1. CaV3O8 (P-1): r²SCAN+U mean linear CTE at 300 K (r2SCAN+U, full QHA) 6.4 ppm/K, degree of cancellation of the positive thermal expansivity contribution by negative-γ phonon modes at T = 300 K (Hubbard-corrected r2SCAN) 13 %
2. NiNa4O4 (P-1): r²SCAN+U mean linear CTE at 300 K (r2SCAN+U, full QHA) 22.4 ppm/K, degree of cancellation of the positive thermal expansivity contribution by negative-γ phonon modes at T = 300 K (Hubbard-corrected r2SCAN) 0.00 %
3. NiGeO3 (R-3): r²SCAN+U mean linear CTE at 300 K (r2SCAN+U, full QHA) 7.5 ppm/K, degree of cancellation of the positive thermal expansivity contribution by negative-γ phonon modes at T = 300 K (Hubbard-corrected r2SCAN) 0.00 %
4. murdochite-type Ni6MnO8 (Fm-3m): r²SCAN+U mean linear CTE at 300 K (r2SCAN+U, full QHA) 9.4 ppm/K, degree of cancellation of the positive thermal expansivity contribution by negative-γ phonon modes at T = 300 K (Hubbard-corrected r2SCAN) 0.00 %
5. rock-salt nickelous oxide: r²SCAN+U mean linear CTE at 300 K (r2SCAN+U, full QHA) 10.2 ppm/K, degree of cancellation of the positive thermal expansivity contribution by negative-γ phonon modes at T = 300 K (Hubbard-corrected r2SCAN) 0.00 % [measured: linear thermal expansion coefficient 12.28 10⁻⁶/K (305 K)]
6. V4MgCu3O14 (P1): r²SCAN+U+rVV10 mean linear CTE at 300 K (r2SCAN+U, full QHA) -3.0 ppm/K, degree of cancellation of the positive thermal expansivity contribution by negative-γ phonon modes at T = 300 K (Hubbard-corrected r2SCAN) 179 %
7. CrGeO4 (C2/m): r²SCAN+U mean linear CTE at 300 K (r2SCAN+U, full QHA) 5.7 ppm/K, degree of cancellation of the positive thermal expansivity contribution by negative-γ phonon modes at T = 300 K (Hubbard-corrected r2SCAN) 2 %